{"formula": "rhombohedral Ag6Cu", "sg": "R-3, rhombohedral", "xc": "vdW-DF3-opt1", "D(E) averaged from about 0.2 eV below to about 0.2 eV above EF [states/eV per atom]": 0.265}
{"formula": "orthorhombic BAl6P2As5", "sg": "Imm2, orthorhombic", "case": "-0.5% (001) biaxial strain", "xc": "r²SCAN", "longest center-to-vertex distance in the Al coordination polyhedron [Å]": 2.431, "strain along the (001) plane normal [%]": 0.419}
{"formula": "rhombohedral HgIn4Sb4Se", "sg": "R3m, rhombohedral", "case": "-0.8% uniaxial strain parallel to [11-20]", "xc": "PBEsol", "atomic volume [Å^3/atom]": 33.5}
{"formula": "BaMn2As2", "sg": "I4/mmm", "xc": "SCAN", "net magnetic moment μ [Bohr magnetons per atom]": 0.00}
{"formula": "trigonal ZrTiVN3", "sg": "P-3m1, trigonal", "case": "ordering with P-3m1 symmetry, 33% of pairs unlike", "xc": "PBEsol", "D(E) averaged from about 0.4 eV below to about 0.4 eV above EF [states/eV per atom]": 0.529, "energy difference ΔE with respect to the P3m1 ordered configuration [meV atom⁻¹]": -2.986}
{"formula": "rhombohedral TaV2MoO6", "sg": "R3, rhombohedral", "case": "+0.8% (0001) biaxial strain", "xc": "LDA", "remark": "doubtful", "D(E) averaged from about 0.2 eV below to about 0.2 eV above EF [states/eV per atom]": 0.593, "spin polarization near the Fermi level [%]": 73.41}
{"formula": "tetragonal HfZnMn", "sg": "I4mm, tetragonal", "xc": "r²SCAN", "remark": "doubtful: it relaxed to a cell whose proportions differ from the given one's by over 8%", "bulk modulus B0 [GPa]": 107}
{"formula": "Nb3CrAl2C2", "sg": "P3m1", "xc": "vdW-DF2", "D(E) averaged from about 0.2 eV below to about 0.2 eV above EF [states/eV per atom]": 0.433}
{"formula": "Ca2CuF8", "sg": "C2/m", "case": "+1% biaxial strain in the (010) plane", "xc": "PBEsol", "maximum spin magnetic moment on a single atom [Bohr magnetons]": 0.497, "energy relative to the unstrained structure [meV atom⁻¹]": 0.862, "half-trace of the in-plane stress tensor (compression negative) [GPa]": 1.655}
{"formula": "Te2SeSO8", "sg": "Cm", "case": "+0.5% uniaxial strain along [010]", "xc": "HSE06", "theoretical band gap [eV]": 4.08}
{"formula": "orthorhombic PbGaBO4", "sg": "Pnma, orthorhombic", "xc": "r²SCAN", "cell parameter a [Å]": 7.038, "b-axis length [Å]": 5.918, "cell parameter along the c axis [Å]": 8.263, "theoretical density [g/cm³]": 6.788, "mean nearest-neighbour distance [Å]": 1.665, "measured": "a = 6.994, b = 5.893, c = 8.249 Å (299 K, diffraction, on the paper's own axes)"}
{"formula": "tetragonal Ti2Ni4CdGa", "sg": "P4/mmm, tetragonal", "case": "cell parameters taken from Ti2Ni4InGa", "xc": "r²SCAN", "lowest zone-center optical phonon frequency (negative if imaginary) [cm^-1]": 80.10}
{"formula": "iron vanadate-IV", "xc": "SevenNet-l3i5 (machine-learned potential)", "atomic volume [Å^3/atom]": 10.3, "measured": "FeVO4 (Cmcm): volume = 11.86 Å³/atom (diffraction)"}
{"formula": "ScBiO4", "sg": "Cmmm", "xc": "HSE06", "median optical excitation energy [eV]": 8.651}
{"formula": "tetragonal Al2GaP2As", "sg": "I4mm, tetragonal", "case": "+1% (110) biaxial strain", "xc": "HSE06", "D(E) averaged from about 0.2 eV below to about 0.2 eV above EF [states/eV per atom]": 0.317}
{"formula": "Mg2NaAlSe4", "sg": "I-42m", "case": "on the lattice of Mg2AgAlSe4", "xc": "PBEsol", "G_VRH [GPa]": 10.67, "modulus of elasticity (Hill average) [GPa]": 30.00, "c11 [GPa]": 63.60, "c12 [GPa]": 49.43, "c13 [GPa]": 49.27}
{"formula": "L12 ZrIr3", "case": "under 2 GPa pressure", "xc": "BEEF-vdW", "D(E) averaged from about 0.2 eV below to about 0.2 eV above EF [states/eV per atom]": 0.736, "mean Fermi speed [10⁵ m/s]": 4.899, "G_VRH [GPa]": 153.7, "modulus of elasticity (Hill average) [GPa]": 386.9, "c11 [GPa]": 404.6, "c12 [GPa]": 198.8}
{"formula": "rhombohedral LuAlB2O6", "sg": "R-3, rhombohedral", "case": "+2.4% (0001) biaxial strain", "xc": "r²SCAN", "optical absorption threshold at 10 per micron [eV]": 6.780, "reflectivity R(λ = 589 nm) [%]": 8.230, "refractive index at 589 nm": 1.805, "optical constant k at λ = 589 nm": 0.000, "refractive index at 193 nm": 2.224, "optical constant k at λ = 193 nm": 0.028}
{"formula": "trigonal Na2ThSb2", "sg": "P-3m1, trigonal", "case": "[1-100], [11-20] shear strain component = +2.25%", "xc": "HSE06", "mean nearest-neighbour distance [Å]": 3.087, "shortest Na nearest-neighbour distance [Å]": 3.058, "longest center-to-vertex distance in the Na coordination polyhedron [Å]": 3.387}
{"formula": "V3MnAl2C2", "sg": "P3m1", "xc": "r²SCAN", "D(E) averaged from about 0.2 eV below to about 0.2 eV above EF [states/eV per atom]": 0.427, "spin polarization near the Fermi level [%]": -22.89, "maximum spin magnetic moment on a single atom [Bohr magnetons]": 2.396}
{"formula": "triclinic MoWCoNi2Si4", "sg": "P1, triclinic", "xc": "r²SCAN", "atomic volume [Å^3/atom]": 13.9}
{"formula": "cubic PuIn2", "sg": "Fd-3m, cubic", "xc": "HISS", "net magnetic moment μ [Bohr magnetons per atom]": 1.98}
{"formula": "trigonal Zn2Sn4Se5Te", "sg": "P3m1, trigonal", "xc": "PET-OMAD-S (machine-learned potential)", "atomic volume [Å^3/atom]": 24.3}
{"formula": "gamma-nickel orthosilicate", "case": "-1.5% uniaxial strain parallel to [111]", "xc": "mBJ", "net magnetic moment μ [Bohr magnetons per atom]": 0.57}
{"formula": "trigonal Ga3Sc5N7P", "sg": "P3m1, trigonal", "xc": "LAK", "theoretical direct band gap [eV]": 0.448}
{"formula": "Ge2Si5C", "sg": "P3m1", "case": "at 3 GPa", "xc": "LDA", "D(E) averaged from about 0.2 eV below to about 0.2 eV above EF [states/eV per atom]": 0.117}
{"formula": "tetragonal BaYbCu2Se2F2", "sg": "P4mm, tetragonal", "case": "cell parameters taken from BaEuCu2Se2F2", "xc": "PBEsol", "remark": "doubtful: the pseudopotential, basis or grid may have caused an error", "optical absorption threshold at 10 per micron [eV]": 2.677}
{"formula": "monoclinic Nb3SnGe5", "sg": "C2, monoclinic", "xc": "MACE-MPA-0 (machine-learned potential)", "bulk modulus B0 [GPa]": 179}
{"formula": "Au2AlFeO4", "sg": "R-3m", "xc": "HSE06", "net magnetic moment μ [Bohr magnetons per atom]": 0.62}
{"formula": "orthorhombic HfMo2N2", "sg": "Immm, orthorhombic", "xc": "optB88-vdW", "atomic volume [Å^3/atom]": 12.1}
{"formula": "monoclinic InGaB2As4", "sg": "Cm, monoclinic", "case": "under 10 GPa pressure", "xc": "LDA", "theoretical band gap [eV]": 0.00}
{"formula": "monoclinic Sr2Mg2SiGe", "sg": "P2_1/m, monoclinic", "xc": "PBEsol", "atomic volume [Å^3/atom]": 25.4}